Computed values

Compound & Symmetry & Case & measured & Method & Result \\
\hline
NaAsS$_2$ & No. 9 & - & - & r2SCAN meta-GGA & magnetic moment per atom 0.00 μ_B/atom \\
RuOsBeO & P3m1 & wavelength: 633, thickness: 10 & - & r2SCAN meta-GGA & lowest plasma energy ħω_p over all polarisations 0.00 eV; ratio of the second-largest to the largest principal plasma energy 1; spectral reflectance at 633 nm 52 %; negative of the ratio of the real to the imaginary part of the permittivity at 633 nm 0.00; lightness index L* 79; a* value -1 \\
Sr2ZnN2 & I4/mmm & - & - & r2SCAN+rVV10 & elastic shear modulus 39 GPa; E 99 GPa \\
CsTi2Sb2H & P4/mmm & - & - & GGA-PBEsol & theoretical E$_g$ 0.00 eV \\
Zn$_2$As$_2$O$_7$ & No. 12 & - & Zn2As2O7 (C2/c): volume = 12.13 Å³/atom (240 K, diffraction) & HSE06 hybrid DFT & volume per atom 12.0 Å³ per atom \\
CdPt$_3$O$_6$ & No. 65 & - & - & r2SCAN meta-GGA & theoretical minimum direct band gap 0.43 eV \\
WMoS4 & P-6m2 & - & WMoS4 (alloy, P63/mmc): band gap = 1.4 eV (photoluminescence at ambient conditions) & HSE06 hybrid DFT & theoretical E$_g$ 1.36 eV \\
Ag$_5$PS$_4$Cl$_2$ & No. 38 & - & - & r2SCAN, of the electrons alone & n 2.391; birefringence 0.125 \\
Na$_2$HgSnS$_4$ & No. 121 & - & - & r2SCAN, for one domain at 0 K & absolute c-axis piezoelectric strain coefficient d$_{33}$ 0.0 pC/N \\
LaReSi & P4/nmm & - & - & r2SCAN meta-GGA & volume per atom 22.2 Å³ per atom \\
ThIrTe & No. 44 & - & - & r2SCAN meta-GGA & density 12.96 g/cc; E$_{coh}$ 6.07 eV/atom; density of states at the Fermi level 0.305 per eV per atom \\
Hf$_3$N$_4$ & No. 227 & temperature: 300, bands: hse06, carriers: electrons, doping: 19 & - & r2SCAN's bands fitted to HSE06's (with spin-orbit coupling) & electronic band gap used (HSE06 hybrid functional, spin-orbit effects included) 1.94 eV \\